First-principles data

With PET-OMat-S (machine-learned potential), we obtain for trigonal Hf2TiSiC4 [P3m1] (P3m1 site ordering, fraction of unlike pairs = 30%) a bulk modulus of 160 GPa. With GGA-PBEsol, we obtain for orthorhombic Y4Pt3Ga [Pmm2] a density of states within about 0.2 eV of the Fermi level of 0.673 states/eV per atom. With AM05, we obtain for hexagonal AlB2Sb3 [P63mc] a density of states within about 0.4 eV of the Fermi level of 0.155 states/eV per atom. Calculations on monoclinic ordered AgScTe1.5Se0.5 [Pc] with PET-OMAD-S (machine-learned potential) yield a lowest optical phonon at the zone centre (negative if imaginary) of 17.73 cm⁻¹. With SevenNet-l3i5 (machine-learned potential), we obtain for trigonal ordered GaP0.5As0.25Sb0.25 [P3m1] a shear modulus (Hill average) of 29.66 GPa, a Young's modulus (Hill average) of 76.13 GPa, an elastic constant C11 of 101.2 GPa, an elastic constant C12 of 41.39 GPa, an elastic constant C13 of 33.24 GPa and an elastic constant C33 of 108.5 GPa. Calculations on cubic LiHfRhGe [F-43m] with DFT-LDA yield a shear modulus (Hill average) of 79.08 GPa, a Young's modulus (Hill average) of 204.7 GPa, an elastic constant C11 of 226.4 GPa, an elastic constant C12 of 135.7 GPa and an elastic constant C44 of 114.7 GPa. With TASK, we obtain for trigonal Nb3SnS5Se3 [P3m1] a density of states within about 0.4 eV of the Fermi level of 0.466 states/eV per atom. Calculations on trigonal Hf3SnSe7Te [P3m1] (biaxial ε∥ = +1.6%, (0001) plane) with r2SCAN+rVV10 yield a strain normal to the (0001) plane of -0.918 %. With optPBE-vdW, we obtain for orthorhombic BaPdBi2 [Cmcm] a density of states within about 0.2 eV of the Fermi level of 0.348 states/eV per atom. With PBEsol+SOC, we obtain for monoclinic UV2O6 [C2/m] a magnetic moment of 0.41 μB per atom. Calculations on rhombohedral BiInS3 [R3m] with HSE06+D3 yield a calculated band gap of 1.86 eV. Experimentally, BiInS3 (Pnma) has a band gap of 1.3 eV (film, 500 nm, optical absorption). Calculations on Ti5Cu3Co2 [P3m1] with PET-OMat-S (machine-learned potential) (remark: without LO-TO splitting) yield a highest zone-center phonon of 243 cm⁻¹. Calculations on tetragonal ordered Mg0.8Hg0.2O [I4/m] with HSE yield a calculated smallest direct gap of 3.533 eV and a median energy of the optical transitions of 9.202 eV. Calculations on tetragonal Ni4Se [I-42m] (at the lattice parameters of Pd4Se) with GGA-PBEsol (remark: doubtful: a control may not isolate what it is meant to, or may not be quite as described) yield a density of states within about 0.4 eV of the Fermi level of 1.612 states/eV per atom. With r²SCAN, we obtain for Ir4Cd3Si [I4/mmm] a formation energy of 0.05 eV per atom. Calculations on orthorhombic Ti2TaIr [Ama2] with GGA-PBEsol yield a volume of 15.7 Å³ per atom.